At the PBEsol level, a two-dimensional (2D) nanosheet of NbHfSe2Te2 shows a DOS near E_F (about ±0.2 eV) of 0.510 states/eV per atom. According to PBEsol, Fe2PtNi (I4/mmm) has a ρ_calc of 12.52 g/cc, a mean distance to the closest neighbouring atom of 2.568 angstrom, a lattice constant a of 3.632 angstrom, a lattice constant c of 7.350 angstrom and an average of the 12 shortest interatomic distances from the Ni site of 2.579 angstrom. According to r2SCAN, Ba2LaCu3O7 (Pmmm) (-1.5% biaxial strain in the (001) plane) (remark: doubtful) has a DOS near E_F (about ±0.4 eV) of 0.264 states/eV per atom and a strain-induced change in total energy of 6.007 meV per atom. According to PBE+U, SrCaTiMnO6 (Pmmm) (+1.5% biaxial strain in the (001) plane) has a largest local magnetic moment (spin contribution) of 3.157 μ_B. According to PBEsol, B12PbSn (P4/mmm) (remark: doubtful) has an average electron effective mass of 0.26 m_e. According to RPBE, Ir2B3 (C2/m) (uniaxial strain ∥ [001]: +0.75%) has a DOS near E_F (about ±0.2 eV) of 0.312 states/eV per atom. At the r2SCAN level, AlTaO4 (I-4m2) shows a volume per atom of 11.4 Å3/atom. Experiment gives AlTaO4 (C2/m) a volume of 11.73 Å³/atom (diffraction). At the PET-OMat-S (machine-learned potential) level, CrTaN2 (Imm2) shows a bulk modulus K of 353 GPa. According to PET-OMat-S (machine-learned potential), Ga6AlP3As4 (R3m) (remark: without LO-TO splitting) has a highest-frequency Γ mode without LO–TO splitting of 368 cm^-1. According to GLLB-SC, indium sesquioxide (In2O3) (R-3c) (at p = 15 GPa) has a computed band gap E_g of 3.54 eV. As measured, In2O3 (corundum type, R-3c) at ambient pressure has a band gap of 3.0 eV (approximate). At the PBE level, wurtzite magnesia (-1% isotropic strain within the (10-10) plane) shows a strain-induced change in total energy of 1.342 meV per atom and an average in-plane stress (σ_xx + σ_yy)/2 (tensile > 0) of -1.601 GPa. According to GLLB-SC, Cd2SSe (Cm) has a computed band gap E_g of 1.71 eV. According to PBE, aluminium arsenate (AlAsO4) (I-4) (-0.8% isotropic strain within the (001) plane) has a strain-induced change in total energy of 0.224 meV per atom and an average in-plane stress (σ_xx + σ_yy)/2 (tensile > 0) of -0.267 GPa. According to LAK, cubic LaAlO3 (Pm-3m) has an average electron effective mass of 0.56 m_e. According to PET-OMAD-S (machine-learned potential), TiZrHfN3 (Imm2) (-2% isotropic strain within the (001) plane) has a strain-induced change in total energy of 13.75 meV per atom and an average in-plane stress (σ_xx + σ_yy)/2 (tensile > 0) of -10.55 GPa. At the WC level, Zr2CaPbO6 (P4/mmm) shows a computed min. direct gap of 2.846 eV. According to r2SCAN, RbCl (Pm-3m) (+3% biaxial strain in the (111) plane) has a computed band gap E_g of 5.25 eV. When unstrained RbCl (rocksalt, Fm-3m) is measured, the band gap is 8.2 eV (80 K, direct, Γ15(3/2)-Γ1 interband threshold, optical absorption). According to PBEsol, a two-dimensional (2D) nanosheet of HfSSe has an electron affinity of 5.21 eV. At the PBEsol level, VTiO4 (Pmmm) (-0.5% isotropic strain within the (001) plane) shows a total magnetic moment per atom of 0.17 Bohr magnetons per atom. At the PBE level, Ni4Co4V4Tm (I4/mmm) shows a lattice constant a of 8.329 angstrom and a lattice constant c of 4.754 angstrom. According to rev-vdW-DF2, B33 ZrCu (+1.5% isotropic strain within the (100) plane) has a volume per atom of 17.7 Å3/atom. At the PBE level, spinel Lu2CdS4 (remark: doubtful: it includes the strain energy of another functional's geometry) shows a heat of formation of -1.66 eV per atom. According to PBEsol, SnGe4Si (Imm2) (+2% isotropic strain within the (001) plane) (remark: doubtful) has a strain-induced change in total energy of 6.273 meV per atom. According to SevenNet-l3i5 (machine-learned potential), NaH2P3O9 (P-1) has a bulk modulus K of 28 GPa. At the PBE level, Ta3Zr2C2N3 (I4mm) shows a volume per atom of 11.5 Å3/atom. According to LDA, Cu2InAlO4 (C2/m) has a volume per atom of 11.5 Å3/atom. At the PBEsol level, ordered Hf0.8Zr0.2N (I4/mmm) (-2% isotropic strain within the (001) plane) shows a volume per atom of 11.1 Å3/atom. At the r2SCAN level, rock-salt PbSe (Fm-3m) (-1% biaxial strain in the (001) plane) shows a ρ_calc of 8.239 g/cc, a mean distance to the closest neighbouring atom of 3.054 angstrom, a minimum distance from Pb to its nearest neighbors of 3.054 angstrom, a d_max from Pb to its first coordination shell of 3.091 angstrom and a strain along the (001) plane normal of 0.205 %. Experiment gives unstrained PbSe (rock salt, Fm-3m) a density of 8.26 g/cm³. At the PET-MAD-S 1.6 (machine-learned potential) level, a two-dimensional (2D) nanosheet of In6TeS2Se3 (+2.4% equibiaxial in-plane strain) shows a strain-induced change in total energy of 8.218 meV per atom and an average in-plane stress (tensile positive) of 1.482 N/m. According to MEAM (force field), aluminum nitride (AlN) (uniaxial strain ∥ [11-20]: +1%) has a strain-induced change in total energy of 0.553 meV per atom and a σ_uniaxial (tensile > 0) of 1.502 GPa. At the LDA level, Al3P2As (P3m1) shows a harmonic average of the effective mass of holes over crystal directions of 0.309 m_e. At the r2SCAN level, δ′-niobium mononitride (uniaxial strain ∥ [0001]: -1%) shows a volume per atom of 10.8 Å3/atom. Measurements on unstrained NbN (P63/mmc) find a volume of 10.55 Å³/atom (diffraction).